First-principles data

When AgGaSTe (space group Cc, #9) is calculated with PBEsol, the V/N is 25 Å3/atom. When InAl2NP2 (space group Imm2, #44) is calculated with r2SCAN, the maximum distance from P to its first-shell neighbors is 2.532 angstrom. When CuGePO (space group R3m, #160) is calculated with SevenNet-0 (machine-learned potential), the heat of formation is -0.4 eV per atom. We ran PBEsol+D3(BJ) on the rubidium mercury bismuth chloride RbHgBiCl6 (space group P312, #149) (remark: doubtful) and found that its hole eff. mass (directional harmonic avg.) is 8.416 mₑ. When NaAcPb2Se2S2 (space group Imm2, #44) is calculated with PBEsol (remark: doubtful), the ε∞ (isotropic average) is 11.99 and the orientationally averaged refractive index in the long-wavelength limit is 3.463. When the magnesium zinc sulfide MgZn2S3 (space group P3m1, #156) is calculated with LDA (remark: doubtful: it includes the strain energy of another functional's geometry), the heat of formation is -1.1 eV per atom. We ran r2SCAN on the lithium vanadium oxide Li3VO4 (space group C2/m, #12) and found that its calculated band gap is 1.2 eV. As measured, Li3VO4 (Pmn21) has an optical gap of 3.87 eV (single crystal, UV-visible transmission edge). When Ga6P2AsSb3 (space group P3m1, #156) is calculated with r2SCAN0, the calculated lowest direct bandgap is 0.862 eV. We ran rVV10+SOC on PrHI2 (space group P63/mmc, #194) and found that its largest single-site spin moment (m_max) is 1.914 μ_B and its highest atom-resolved orbital moment mL in absolute value is 0.859 μ_B. We ran r2SCAN+D3(BJ) on Bi8Te9S3 (space group Pm, #6) and found that its heat of formation is -0.3 eV per atom. When Hf2WS3Te3 (space group P3m1) is calculated with rVV10, the V/N is 25 Å3/atom. When RhAl3 intermetallic (space group Pmmn, #59) is calculated with HSE06, the average DOS within approximately ±0.2 eV of the Fermi level is 0.085 states/eV per atom.